DFT results

SiTe (space group Cmc21, orthorhombic)
functional: HSE06
calculated E_g (direct): 1.08 eV

AgPa3N4S2 (space group R3m, rhombohedral)
functional: r2SCAN
calculated E_g (direct): 1.80 eV
calculated E_g (with SOC): 1.59 eV

SbPO4 (space group P21/m, monoclinic)
functional: HSE06
calculated E_g (direct): 5.82 eV

CsCl3 (space group Pnma, orthorhombic)
functional: HSE06+D3
calculated E_g (direct): 4.20 eV
calculated E_g (with SOC): 4.14 eV
theoretical density: 3.01 g/cm3
energy above the convex hull of competing phases: -22 meV/atom

Rb4ZnP2 (space group R-3m, rhombohedral)
functional: HSE06
calculated E_g (direct): 1.52 eV
calculated E_g (with SOC): 1.36 eV
theoretical density: 2.86 g/cm3
energy above the convex hull of competing phases: -69 meV/atom

MgZn4InAlO8 (space group Pm, monoclinic)
functional: HSE06
calculated E_g (direct): 2.87 eV

Ba8AgP5 (space group I-4, tetragonal)
functional: r²SCAN+rVV10
calculated E_g (direct): 1.29 eV

MgCd4Se5 (space group I-4, tetragonal)
functional: HSE06
calculated E_g (direct): 1.94 eV
calculated E_g (with SOC): 1.80 eV

Ag2CdGeTe4 (space group I-4, tetragonal)
functional: HSE06+D3
calculated E_g (direct): 0.96 eV
theoretical density: 6.17 g/cm3
energy above the convex hull of competing phases: 27 meV/atom

MgZnGeO4 (space group Imma, orthorhombic)
functional: HSE06
calculated E_g (direct): 4.21 eV
calculated E_g (with SOC): 4.21 eV
theoretical density: 5.22 g/cm3
energy above the convex hull of competing phases: 21 meV/atom

BePt4S5 (space group P-4m2, tetragonal)
functional: HSE06
calculated E_g (direct): 1.83 eV

GaAl2N3 (space group P63mc, hexagonal)
functional: HSE06
calculated E_g (direct): 4.59 eV
calculated E_g (with SOC): 4.58 eV
theoretical density: 4.28 g/cm3
energy above the convex hull of competing phases: 7 meV/atom
experiment: GaAl2N3 (alloy, P63mc): band gap = 4.87 eV (film, optical transmittance and reflectance)

chalcopyrite CuAlTe2
functional: r²SCAN+rVV10
calculated E_g (direct): 1.69 eV
experiment: band gap = 2.06 eV

ZrS3 (space group P21/m, monoclinic)
functional: HSE06
calculated E_g (direct): 2.06 eV
experiment: smallest direct gap = 2.57 eV (ZrSe3 type, single crystal, E perpendicular to b, optical absorption)

Zn2AsN3 (space group Cmc21, orthorhombic)
functional: r2SCAN
calculated E_g (direct): 2.11 eV

ScOF (space group Pca21, orthorhombic)
functional: HSE06
calculated E_g (direct): 6.45 eV